According to LDA, MoReS₄ (P-3m1, No. 164) (under 6 GPa) has an electronic density of states near the Fermi level (within about 0.4 eV) of 0.415 states/eV per atom.
According to GGA-PBEsol, Na₂GeO₃ (Cmc2₁, No. 36) (+3% biaxial strain in (001), no Poisson relaxation) has an effective mass of electrons of 0.42 mₑ.
At the LDA level, a 2D form of AuHO₂ (uniaxially strained by +1.5% along a shortest lattice vector, transverse dimensions unchanged) (remark: doubtful) shows an EA of 5.0 eV.
According to LDA, a sheet of Al6Te3SeS2 has a calculated band gap of 1.6 eV.
At the GLLB-SC level, MoSeTe (P3m1) shows a calculated band gap of 0.3 eV.
According to r²SCAN, omega-Zr (P6/mmm) has a bulk modulus B0 of 98 GPa. When it is measured, the bulk modulus is 104 GPa (ultrasonic interferometry at 6.9-10.9 GPa).
According to GGA-PBEsol, HfSiO₄ (Cmmm, No. 65) (under 4.5 GPa) has a calculated band gap of 1.8 eV. Experimentally, HfSiO4 (amorphous) at ambient pressure has a band gap of 6.0 eV.
At the GGA-PBE level, La4InSnSi4 (P4/m) shows a bulk modulus B0 of 62 GPa.
According to PW91, HfV₃N₄ (R-3m, No. 166) (remark: doubtful: it includes the strain energy of another functional's geometry) has a ΔEf of -1.3 eV per atom.
At the optB88-vdW level, Mg₂CdCo₃O₆ (P3m1, No. 156) shows a calculated band gap of 0.0 eV.
According to revPBE, CdPbSSe (R3m, No. 160) (remark: doubtful: it includes the strain energy of another functional's geometry) has a ΔEf of -0.5 eV per atom.
According to SCAN, Y₂Ga₂AlInN₆ (P1, No. 1) (+1.5% strain applied along the [001] axis) has an effective mass of electrons of 0.38 mₑ.
According to EAM (force field), Fe₂CoCu (Pmmm, No. 47) has a bulk modulus B0 of 132 GPa.
At the LDA level, B₁₂PbGe (P4/mmm, No. 123) (remark: doubtful) shows an effective mass of electrons of 0.29 mₑ.
According to RPBE, a 2D form of SnPtS₂Se₂ (both in-plane lattice constants changed by +1.2%) has a directionally averaged hole effective mass (harmonic mean) of 0.471 mₑ.
At the r²SCAN level, wurtzite BeS (P6₃mc, No. 186) shows an effective mass of electrons of 0.42 mₑ.
According to GGA-PBEsol, PbVO₂Se (P4/mmm, No. 123) (in the PbZrO₂Se lattice) has a mean nearest-neighbour distance of 2.369 Å and a V-site bond length averaged over the 4 nearest neighbours of 2.069 Å.
According to PBE+D3(BJ), W3VS8 (Imm2) has an electronic density of states near the Fermi level (within about 0.4 eV) of 0.237 states/eV per atom.
At the LDA level, Sb2STe2 (R3m) shows a wavenumber of the lowest-lying optical phonon at the Brillouin zone centre (negative if imaginary) of 54.12 cm^-1.
At the GGA-PBE level, Ti3Pt3Ga2B (Amm2) shows an electronic density of states near the Fermi level (within about 0.2 eV) of 0.793 states/eV per atom.
According to optB88-vdW, IrCoGe (P6₃/mmc, No. 194) has an electronic density of states near the Fermi level (within about 0.2 eV) of 0.697 states/eV per atom.
At the GGA-PBEsol level, MnFePd₃Ni₃ (Pmm2, No. 25) (+2.4% strain along the [001] axis, no transverse cell relaxation) shows a mean nearest-neighbour distance of 2.588 Å, a shortest Pd nearest-neighbour distance of 2.574 Å and a distance from Pd to its farthest first-shell neighbor of 2.689 Å.
At the GGA-PBEsol level, MgMnTe₂ (P-4m2, No. 115) (remark: not the ground state) shows an average volume per atom of 32 Å^3/atom.
At the GGA-PBEsol level, NaPbSi (P6₃/mmc, No. 194) (remark: doubtful) shows an electronic density of states near the Fermi level (within about 0.2 eV) of 0.434 states/eV per atom.
According to RPBE, Cu₃V₂Sb₄ (P6₃/mmc, No. 194) (-0.75% strain applied along the [1-100] axis) has an electronic density of states near the Fermi level (within about 0.4 eV) of 0.496 states/eV per atom, an elastic strain energy of 0.486 meV per atom and a σ (uniaxial, tension positive) of -1.004 GPa.
At the GGA-PBE level, Hg4SeTe3 (R3m) (+1% uniaxial strain along [0001]) shows an elastic strain energy of 0.525 meV per atom and a σ (uniaxial, tension positive) of 0.495 GPa.
At the PET-OMat-S (machine-learned potential) level, Au₃Ag₂In₂Bi₃ (C2/m, No. 12) (remark: without LO-TO splitting) shows an ω_max(Γ) of 148 cm^-1.
At the GGA-PBEsol level, TiO₂-B shows a directionally averaged hole effective mass (harmonic mean) of 3.687 mₑ. In the lab, TiO2 (anatase, I41/amd) shows a hole mass of 0.8 m_e (298 K).
According to GGA-PBE, TaWMoRu (F-43m) (+2% biaxial strain in the (001) plane) has an average volume per atom of 16 Å^3/atom.
At the PET-MAD-S 1.6 (machine-learned potential) level, Li₃WBr₆ (Fm-3m, No. 225) shows an average volume per atom of 28 Å^3/atom.
According to r2SCAN+rVV10, SnPBr (P3m1, No. 156) (under 1 GPa) has an average volume per atom of 26 Å^3/atom.
According to r²SCAN, marcasite-type OsP₂ (+0.8% strain applied along the [010] axis) has an average volume per atom of 15 Å^3/atom. Experiment gives unstrained OsP2 (Pnnm) a volume of 14.64 Å³/atom (diffraction).